Simulation summary

When Pd1 Ru1 Sc1 (Imma) is calculated with rSCAN, the D(E) averaged from about 0.2 eV below to about 0.2 eV above E$_{F}$ is 0.707 states/eV per atom.
When Cs2 F6 Mn1 Ni1 (R3m) is calculated with PBE+U, the ΔH$_{f}$ is -2.83 eV per atom.
In the lab, Li3PO4 (Pmn21) shows a = 6.115, b = 5.234, c = 4.845 Å (on the paper's own axes). In the lab, unstrained Li3PO4 (lithiophosphate, Pmn21) shows a density of 2.48 g/cm³ (X-ray). When beta-Li3PO4 (Pmn21) (+2.4% uniaxial strain along [001]) is calculated with DFT (PBE), the cell length a is 6.112 Å, the length of lattice vector b is 5.257 Å, the unit-cell edge length c is 5.016 Å, the ρ$_{calc}$ is 2.386 g/cm³, the average nearest-neighbour interatomic distance is 1.712 Å and the distance from lithium to the closest atom in its first coordination shell is 1.949 Å.
We ran DFT (PBE) on VFeC (P3m1) (at 2 GPa) and found that its calculated energy gap is 0.00 eV.
We ran DFT (PBEsol) on Co1 Cu2 Pt2 (R3m) ([11$\bar{2}$0] axis strained uniaxially by -3%) and found that its net spin moment is 0.38 μ_B/atom.
We ran PW91 on Bi1 Fe2 O6 Sb1 (Cm) (biaxially strained by -1% in the (100) plane) and found that its calculated energy gap is 0.00 eV.
Experiment gives unstrained ZnS (F-43m) a highest zone-centre phonon of 276.9 cm⁻¹ (inelastic neutron scattering at room temperature). We ran DFT (PBE) on 4H-ZnS (P6$_{3}$mc) (biaxially strained by -1.6% in the (0001) plane) (remark: without LO-TO splitting) and found that its highest-frequency Γ mode without LO–TO splitting is 331 cm⁻¹.
We ran DFT (PBEsol) on Co4 Fe1 Ni1 (P3m1) (+1% (0001) biaxial strain, out-of-plane dimension fixed) and found that its net spin moment is 1.59 μ_B/atom.
We ran PET-OMat-S (machine-learned potential) on GeSiN2O (Cm) (-1.5% biaxial strain in the (001) plane, other dimensions held) (remark: without LO-TO splitting) and found that its highest-frequency Γ mode without LO–TO splitting is 964 cm⁻¹.
We ran r2SCAN+D3(BJ) on ordered SnS$_{0.5}$Se$_{1.5}$ (P$\bar{3}$m1) and found that its hole effective mass m$_{h}$* harmonically averaged over directions is 0.668 m₀.
When AlBN2 (P3m1) (+2% biaxial strain in the (0001) plane) is calculated with HSE06@PBE, the calculated smallest valence-to-conduction band gap at the same k-point is 6.202 eV.
When Ru1 Si1 Zr1 (P-62m) is measured, a = 6.684, c = 3.672 Å (Fe2P type, 298 K). We ran r2SCAN meta-GGA on Ru1 Si1 Zr1 (P$\bar{6}$2m) and found that its cell length a is 6.680 Å, its unit-cell edge length c is 3.697 Å, its ρ$_{calc}$ is 7.683 g/cm³ and its average nearest-neighbour interatomic distance is 2.579 Å.
When a freestanding sheet of As1 Cl3 is calculated with HSE06 hybrid DFT, the electron affinity (EA) is 3.96 eV.
When C4 Si1 Ta3 (P$\bar{4}$3m) is calculated with PET-OMat-S (machine-learned potential), the average volume per atom is 13.3 Å³ per atom.
When Ag3CuNi2Sn2 (Pm) is calculated with DFT (PBEsol), the ΔH$_{f}$ is -0.02 eV per atom.
Experimentally, unstrained Al1 Co1 (Pm-3m) has a band gap of 0 eV (metallic, no gap). We ran DFT (PBE) on Al1 Co1 (R$\bar{3}$m) (biaxially strained by +2% in the (0001) plane) and found that its calculated energy gap is 0.00 eV.
When CdHgTe2 (P-4m2) is calculated with PET-MAD-S 1.6 (machine-learned potential), the lowest zone-center optical phonon frequency (negative if imaginary) is 19.07 cm⁻¹.
When LiBaBi (P-62m) (-1% uniaxial strain along [0001]) is calculated with PBE+D3 (remark: without LO-TO splitting), the highest-frequency Γ mode without LO–TO splitting is 251 cm⁻¹.
When Cl8 Sb1 Ta1 (P2) is calculated with PBE+D3(BJ), the mean bond length between the Sb site and its 4 nearest neighbours is 2.563 Å.
As measured, Se (P3221) has a shear modulus of 6.6 GPa (trigonal gray, polycrystal), a Young's modulus of 23.4 GPa (trigonal, isotropic value calculated from elastic data), a C11 of 18.7 GPa (hexagonal, single crystal, 300 K), a C12 of 7.1 GPa (hexagonal, single crystal, 300 K) and a C13 of 25.2 GPa (trigonal, single crystal, 298 K). When trigonal Se (P3$_{2}$21) is calculated with r2SCAN+rVV10, the arithmetic mean of the Voigt and Reuss shear moduli is 11.24 GPa, the E$_{VRH}$ is 28.59 GPa, the C11 is 22.78 GPa, the C12 is 8.46 GPa and the C13 is 21.51 GPa.
When Hf2 Se6 Zr1 (P$\bar{3}$m1) (biaxially strained by -1.2% in the (0001) plane) is calculated with PET-OMat-S+D3(BJ) (machine-learned potential), the average volume per atom is 23.9 Å³ per atom.
We ran r2SCAN meta-GGA on a freestanding sheet of Mg1 O3 Sn2 (uniaxial strain ε$_{xx}$ = +1%, x ∥ shortest lattice vector) and found that its electron affinity (EA) is 2.47 eV.
When Sn3PbGe4Si4 (Cm) (+1% uniaxial strain along [010], other dimensions held) is calculated with r2SCAN meta-GGA, the E(ε) − E(0) is 0.906 meV/atom and the uniaxial stress (tension positive) is 1.233 GPa.
We ran r2SCAN meta-GGA on N3 Nb2 Ta1 (Pmn2$_{1}$) (biaxially strained by -0.8% in the (001) plane) and found that its D(E) averaged from about 0.4 eV below to about 0.4 eV above E$_{F}$ is 0.081 states/eV per atom, its E(ε) − E(0) is 3.690 meV/atom and its mean in-plane stress (negative in compression) is -6.367 GPa.